Computed values

Within DFT (PBE), rhombohedral InGaN₂ [R-3m] is found to have a unit-cell parameter a of 3.177 Å, a length of lattice vector c of 15.64 Å, a theoretical density of 7.744 g/cm^3 and a mean distance to the closest neighbouring atom of 2.217 Å.
Within r2SCAN meta-GGA, tetragonal Si₂GeSn [P-4m2] (under biaxial strain of +1% in the (110) plane) is found to have a unit-cell parameter a of 4.086 Å, a length of lattice vector c of 5.858 Å, a theoretical density of 4.202 g/cm^3, a mean distance to the closest neighbouring atom of 2.484 Å, a minimum first-shell coordination distance d_min of Sn of 2.578 Å and a distance from Sn to its farthest first-shell neighbor of 2.578 Å.
orthorhombic Hf₃GeO₈ [Cmmm] (under 9 GPa pressure) was studied in r2SCAN meta-GGA, where its unit-cell parameter a equals 6.970 Å, its b equals 9.851 Å, its length of lattice vector c equals 3.474 Å, its theoretical density equals 10.25 g/cm^3, its mean distance to the closest neighbouring atom equals 2.096 Å and its minimum first-shell coordination distance d_min of O equals 2.067 Å.
orthorhombic ReMn₅Pt₂ [Amm2] (-2.4% axial strain in the [001] direction) was studied in DFT (PBEsol), where its unit-cell parameter a equals 4.093 Å, its b equals 5.316 Å, its length of lattice vector c equals 8.782 Å, its theoretical density equals 14.79 g/cm^3, its mean distance to the closest neighbouring atom equals 2.415 Å and its minimum first-shell coordination distance d_min of Pt equals 2.498 Å.
monoclinic BaBiO₃ [C2/m] (-0.5% axial strain in the [010] direction) was studied in r2SCAN meta-GGA, where its unit-cell parameter a equals 10.65 Å, its b equals 6.119 Å, its length of lattice vector c equals 6.219 Å, its theoretical density equals 7.921 g/cm^3, its mean distance to the closest neighbouring atom equals 2.258 Å and its minimum first-shell coordination distance d_min of Bi equals 2.124 Å. When BaBiO3 (monoclinic distorted perovskite, C2/m) is measured, a = 6.182, b = 6.136, c = 8.663 Å (ceramic, 300 K, X-ray powder diffraction, on the paper's own axes). When unstrained BaBiO3 (orthorhombic) is measured, the density is 7.88 g/cm³.
trigonal MnFePtNi₉ [P3m1] (under biaxial strain of -0.8% in the (0001) plane) was studied in DFT (PBEsol), where its unit-cell parameter a equals 4.964 Å, its length of lattice vector c equals 6.160 Å, its theoretical density equals 10.54 g/cm^3, its mean distance to the closest neighbouring atom equals 2.458 Å, its minimum first-shell coordination distance d_min of Ni equals 2.438 Å and its distance from Ni to its farthest first-shell neighbor equals 2.545 Å.
orthorhombic In₃GaP₂As₂ [Amm2] was studied in DFT (PBEsol), where its unit-cell parameter a equals 4.161 Å, its b equals 8.295 Å, its length of lattice vector c equals 11.76 Å, its theoretical density equals 5.122 g/cm^3, its mean distance to the closest neighbouring atom equals 2.495 Å and its minimum first-shell coordination distance d_min of P equals 2.405 Å.
Within DFT (PBEsol), rhombohedral PbOsAs₂ [R3m] (under 4 GPa pressure) is found to have a unit-cell parameter a of 3.959 Å, a length of lattice vector c of 21.29 Å, a theoretical density of 9.435 g/cm^3 and a mean distance to the closest neighbouring atom of 2.426 Å.
rhombohedral Be₆GdAu₃Al [R-3c] was studied in PBE+U, where its unit-cell parameter a equals 7.340 Å and its length of lattice vector c equals 20.69 Å.
Co3Ni2Si10 [R-3m] was studied in DFT-LDA, where its unit-cell parameter a equals 3.746 Å, its length of lattice vector c equals 45.99 Å, its theoretical density equals 5.124 g/cm^3, its mean distance to the closest neighbouring atom equals 2.274 Å, its minimum first-shell coordination distance d_min of Si equals 2.250 Å and its distance from Si to its farthest first-shell neighbor equals 2.655 Å.
monoclinic Zr₂TiTaSi₈ [P2] was studied in DFT (PBEsol), where its unit-cell parameter a equals 4.880 Å, its b equals 8.729 Å, its length of lattice vector c equals 4.883 Å, its theoretical density equals 5.820 g/cm^3, its mean distance to the closest neighbouring atom equals 2.564 Å and its cell angle beta (conventional cell) equals 119.3 °.
monoclinic HfTiGeSi₃ [C2] (under biaxial strain of -1.6% in the (010) plane) was studied in DFT (PBE), where its unit-cell parameter a equals 4.917 Å, its b equals 8.606 Å, its length of lattice vector c equals 4.978 Å, its theoretical density equals 6.937 g/cm^3, its mean distance to the closest neighbouring atom equals 2.578 Å and its minimum first-shell coordination distance d_min of Ge equals 2.571 Å.
trigonal HfTi₄Se₁₀ [P-3m1] (under biaxial strain of +1.6% in the (0001) plane) was studied in PBE+D3(BJ), where its unit-cell parameter a equals 3.591 Å, its length of lattice vector c equals 29.14 Å, its theoretical density equals 5.917 g/cm^3, its mean distance to the closest neighbouring atom equals 2.580 Å, its minimum first-shell coordination distance d_min of Ti equals 2.563 Å and its distance from Ti to its farthest first-shell neighbor equals 2.566 Å.
Within DFT-LDA, rhombohedral Fe₃Co [R-3m] is found to have a unit-cell parameter a of 7.791 Å, a length of lattice vector c of 2.395 Å, a theoretical density of 8.961 g/cm^3 and a mean distance to the closest neighbouring atom of 2.387 Å.
cubic Li₂O [Fm-3m] was studied in DFT (PBEsol), where its unit-cell parameter a equals 4.586 Å, its theoretical density equals 2.058 g/cm^3 and its mean distance to the closest neighbouring atom equals 1.986 Å. Experimentally, it has a = 4.627 Å (diffraction) and a density of 2013 kg/m³ (298 K).
CoNi3Si8 [P4/mmm] was studied in DFT-LDA, where its unit-cell parameter a equals 3.781 Å, its length of lattice vector c equals 10.59 Å, its theoretical density equals 5.045 g/cm^3 and its mean distance to the closest neighbouring atom equals 2.294 Å.
tetragonal RhNiAl₂ [P4/mmm] (under biaxial strain of -3.6% in the (001) plane) was studied in DFT (PBEsol), where its unit-cell parameter a equals 2.825 Å, its length of lattice vector c equals 6.144 Å, its theoretical density equals 7.301 g/cm^3, its mean distance to the closest neighbouring atom equals 2.503 Å, its minimum first-shell coordination distance d_min of Al equals 2.485 Å and its distance from Al to its farthest first-shell neighbor equals 3.187 Å.
Within DFT (PBE), monoclinic HfZrTi₂Si₈ [Cm] (under biaxial strain of +2.4% in the (001) plane) is found to have a unit-cell parameter a of 7.406 Å, a b of 7.421 Å, a length of lattice vector c of 7.212 Å, a theoretical density of 5.116 g/cm^3, a mean distance to the closest neighbouring atom of 2.585 Å and a minimum first-shell coordination distance d_min of Si of 2.441 Å.
Within r2SCAN meta-GGA, trigonal WSiGe [P3₂12] (+0.75% axial strain in the [0001] direction) is found to have a unit-cell parameter a of 4.679 Å, a length of lattice vector c of 6.750 Å, a theoretical density of 11.08 g/cm^3, a mean distance to the closest neighbouring atom of 2.619 Å, a minimum first-shell coordination distance d_min of W of 2.621 Å and a distance from W to its farthest first-shell neighbor of 2.739 Å.
Within DFT (PBEsol), W3Mo3B2P2 [Amm2] (-1% biaxial strain in the (001) plane) is found to have a unit-cell parameter a of 3.040 Å, a b of 9.663 Å, a length of lattice vector c of 8.508 Å, a theoretical density of 12.26 g/cm^3, a mean distance to the closest neighbouring atom of 2.267 Å and a minimum first-shell coordination distance d_min of W of 2.295 Å.
Within DFT (PBEsol), monoclinic NiPdGeSi [Pm] is found to have a unit-cell parameter a of 5.449 Å, a b of 3.452 Å, a length of lattice vector c of 5.916 Å, a theoretical density of 7.934 g/cm^3, a mean distance to the closest neighbouring atom of 2.370 Å and a cell angle beta (conventional cell) of 90.28 °.
Within DFT (PBEsol), tetragonal La₂PbS₄ [I-42d] is found to have a unit-cell parameter a of 8.685 Å, a length of lattice vector c of 8.643 Å, a theoretical density of 6.248 g/cm^3, a mean distance to the closest neighbouring atom of 2.900 Å, a minimum first-shell coordination distance d_min of La of 2.888 Å and a distance from La to its farthest first-shell neighbor of 3.113 Å.
tetragonal Mg₂HgSeTe₂ [I-4m2] (under biaxial strain of +1.2% in the (001) plane) was studied in DFT (PBEsol), where its unit-cell parameter a equals 4.559 Å, its length of lattice vector c equals 18.07 Å, its theoretical density equals 5.159 g/cm^3, its mean distance to the closest neighbouring atom equals 2.703 Å, its minimum first-shell coordination distance d_min of Hg equals 2.813 Å and its distance from Hg to its farthest first-shell neighbor equals 2.813 Å.
Within PBE+D3(BJ), trigonal HfZrS₄ [P-3m1] (under biaxial strain of +4.5% in the (0001) plane) is found to have a unit-cell parameter a of 3.779 Å, a length of lattice vector c of 11.24 Å, a theoretical density of 4.755 g/cm^3, a mean distance to the closest neighbouring atom of 2.581 Å, a minimum first-shell coordination distance d_min of Zr of 2.588 Å and a distance from Zr to its farthest first-shell neighbor of 2.588 Å.